Calculations on TaNb5As3P3 [Cm] with rev-vdW-DF2 yield a density of electronic states g(E) within roughly 0.4 eV on either side of the Fermi level of 0.268 states/eV per atom.

With HSE06@PBE, we obtain for a two-dimensional crystal of rhombohedral GeSe (thickness of 2 layers) (remark: doubtful) a conduction band minimum below the vacuum level of 4.27 eV. When GeSe (Pnma) is measured, the electron affinity is 4.27 eV (ionisation energy less the band gap).

Calculations on a neutral vacancy on the Te sublattice (v_{Te}) (next to 3 Mo) in MoVS2Te2 [P3m1] (calculated in a cell of 24 atoms) with DFT-r2SCAN yield a density of electronic states g(E) within roughly 0.4 eV on either side of the Fermi level of 0.304 states/eV per atom, a spin polarisation of the electronic states near the Fermi level of -12.54 %, a net μ_spin per cell of 3.595 μB and a maximum local spin moment of 0.846 μB.

With DFT-PBEsol, we obtain for the (010) surface of NiAl3 [C2/m] (4.2 Å film) (remark: doubtful: the average over energy may be far from the value at the Fermi level itself, and can even change the other way) a density of electronic states g(E) within roughly 0.2 eV on either side of the Fermi level of 0.484 states/eV per atom.

Calculations on the (1 1 0) face of zincblende CdSe (8.8 Å slab) with DFT-PBE yield a conduction band minimum below the vacuum level of 4.39 eV. In experiments on CdSe (wurtzite, P63mc), the electron affinity is 4.95 eV (300 K).

Calculations on the (100) surface of NiCu2 [C2/m] (7.6 Å film) with DFT-PBE yield a surface formation energy of 1.95 J/m².

With LAK, we obtain for a neutral vacancy on the Rh sublattice (VRh) in RuRhCoAl3 [Amm2] (calculated in a cell of 24 atoms) a density of electronic states g(E) within roughly 0.4 eV on either side of the Fermi level of 0.312 states/eV per atom.

With rev-vdW-DF2, we obtain for a neutral Si vacancy (site 2 of 4) in TiTaSi4 [Amm2] (30-atom cell) a density of electronic states g(E) within roughly 0.4 eV on either side of the Fermi level of 0.337 states/eV per atom.

Calculations on In3Al2PAs4 [Cm] with DFT-PBE yield a hole eff. mass (directional harmonic avg.) of 0.097 m₀.

With DFT (LDA), we obtain for the (11-20) face of Al2NP [P3m1] (8.6 Å slab) an E_vac − E_VBM of 5.21 eV.

Calculations on the (110) surface of Fe2CoNi [Pmmm] (4.0 Å film) with DFT-PBEsol yield a mean NN distance of 2.329 Å, a film thickness measured between the outermost atomic centers of 2.189 Å and a minimum nearest-neighbour distance of 2.314 Å.

Calculations on a thin film exposing the (001) face of FeCo3 (approximately 8 Å thick, {111} in cubic notation, with copper replacing the outermost iron) with DFT (LDA) yield a workfunction of 5.29 eV.